Calculated properties

When Al2NP in R3m is calculated with PBE0, the computed lowest direct band-gap energy E_dir is 0.908 eV.
We ran PBE0@PBE on magnesium oxide (MgO) in P4_2/mnm (uniaxially strained by -2% along [001]) and found that its computed lowest direct band-gap energy E_dir is 5.872 eV. Measurements on unstrained MgO (rock-salt, Fm-3m) find a band gap of 8.0 eV (approximate value).
We ran r2SCAN on LiI in Fm-3m (at 1 GPa) and found that its computed lowest direct band-gap energy E_dir is 5.417 eV. Experimentally, LiI (Fm-3m) at ambient pressure has a band gap of 6.0 eV.
We ran HSE06@PBE on indium gallium aluminum nitride (InGa3Al2N6) in Cm (+1.5% equibiaxial strain in (001)) and found that its computed lowest direct band-gap energy E_dir is 2.735 eV.
We ran r2SCAN on GeSi5 in Imm2 and found that its computed lowest direct band-gap energy E_dir is 1.259 eV.
When HfSi7C8 in Pm is calculated with PBE, the computed lowest direct band-gap energy E_dir is 1.808 eV.
When GeSi5N8 in R-3m is calculated with mBJ, the computed lowest direct band-gap energy E_dir is 3.809 eV.
When Zn3SeTe2 in P3m1 is calculated with HSE06@PBE, the computed lowest direct band-gap energy E_dir is 1.529 eV.
We ran WC on ZnGeN2 in P2_1/c and found that its computed lowest direct band-gap energy E_dir is 1.632 eV. In the lab, ZnGeN2 (Pna21) shows a band gap of 3.2 eV (powder, diffuse reflectance at room temperature).
When zinc-blende HgS (lattice fixed to that of CdS) is calculated with HSE06, the computed lowest direct band-gap energy E_dir is 0.476 eV. When HgS (F-43m) is measured, the optical gap is 0.54 eV (film, absorption edge from transmission and reflection).
We ran PBE on spherocobaltite (CoCO3) (uniaxially strained by +1.5% along [0001]) and found that its computed lowest direct band-gap energy E_dir is 0.663 eV.
We ran r²SCAN+D3(BJ) on rock-salt ZnO in Fm-3m and found that its computed lowest direct band-gap energy E_dir is 3.129 eV. In experiments on ZnO (wurtzite, P63mc), the band gap is 3.35 eV (300 K, direct).
We ran LDA (VWN) on a freestanding sheet of gallium sulfide (GaS) and found that its computed lowest direct band-gap energy E_dir is 2.259 eV.
When Cu4OS in P-43m (+1% uniaxial strain along [111]) is calculated with GW (G0W0 from LDA), the computed lowest direct band-gap energy E_dir is 1.734 eV.
When SnGe3S2Se2 in Pm (-0.8% biaxial strain in the (001) plane) is calculated with rev-vdW-DF2, the computed lowest direct band-gap energy E_dir is 0.955 eV.
When NbNaO2S in P4/mmm (P = 10 GPa) is calculated with optB88-vdW, the computed lowest direct band-gap energy E_dir is 0.963 eV.
When lanthanum yttrium sulfide (LaYS3) in P3m1 (uniaxially strained by +1% along [11-20]) is calculated with HSE06@PBE, the computed lowest direct band-gap energy E_dir is 3.099 eV. In the lab, unstrained LaYS3 (P21/m) shows a band gap of 2.0 eV (at an unstated temperature).
When ordered Ga0.75Al0.25P0.75As0.25 in Cm (+1.5% equibiaxial strain in (001)) is calculated with LDA, the computed lowest direct band-gap energy E_dir is 1.252 eV.
When ordered Cs0.5Rb0.5GeBr3 in Pm is calculated with r2SCAN, the computed lowest direct band-gap energy E_dir is 3.669 eV.
When ordered Si0.5Ge0.5 in R-3m is calculated with PBE, the computed lowest direct band-gap energy E_dir is 0.397 eV.
We ran HSE06 on ordered Mg0.25Cd0.125Zn0.625O in Cm (+1% equibiaxial strain in (001)) and found that its computed lowest direct band-gap energy E_dir is 2.471 eV.
When cubic Hf3N4 in I-43d (-1% equibiaxial strain in (111)) is calculated with PBE, the computed lowest direct band-gap energy E_dir is 1.055 eV. As measured, unstrained Hf3N4 (cubic Th3P4 type, I-43d) has a band gap of 1.8 eV (nearly direct; spectroscopy combined with theory, soft X-ray spectroscopy).
We ran HSE06 on rutile (TiO2) and found that its computed lowest direct band-gap energy E_dir is 3.314 eV. Experimentally, TiO2 (P42/mnm) has a smallest direct gap of 3.2 eV (rutile).
We ran revPBE on MgPbSSe in Pmm2 and found that its computed lowest direct band-gap energy E_dir is 1.882 eV.
We ran PBE0@PBE on GaAlN2 in R-3m and found that its computed lowest direct band-gap energy E_dir is 4.909 eV.
We ran PBEsol on yttrium aluminum selenide (YAlSe3) in R32 (-1% equibiaxial strain in (0001)) and found that its computed lowest direct band-gap energy E_dir is 1.145 eV.
We ran GW (G0W0 from PBE) on Y2O2Te in I4/mmm (-1% equibiaxial strain in (001)) and found that its computed lowest direct band-gap energy E_dir is 3.393 eV.
We ran PBEsol on PbAs2O6 in P-31m and found that its computed lowest direct band-gap energy E_dir is 2.595 eV.
When Zr2GeSiO8 in I-4 (-1.2% uniaxial strain along [001]) is calculated with LDA, the computed lowest direct band-gap energy E_dir is 4.141 eV.
We ran PBE on a freestanding sheet of ordered Sn0.5Ge0.5O (uniaxially strained by -1.2% along a shortest lattice vector) and found that its computed lowest direct band-gap energy E_dir is 3.227 eV.
We ran GW (G0W0 from PBE) on dolomite-type BaB2SnO6 (lattice fixed to that of BaB2TiO6) and found that its computed lowest direct band-gap energy E_dir is 6.960 eV.
We ran HSE06@PBE on α-GaN ((0001) biaxial strain, ε∥ = +1.5%, ε⊥ = 0) and found that its computed lowest direct band-gap energy E_dir is 2.963 eV. As measured, unstrained GaN (P63mc) has a band gap of 3.39 eV (bulk).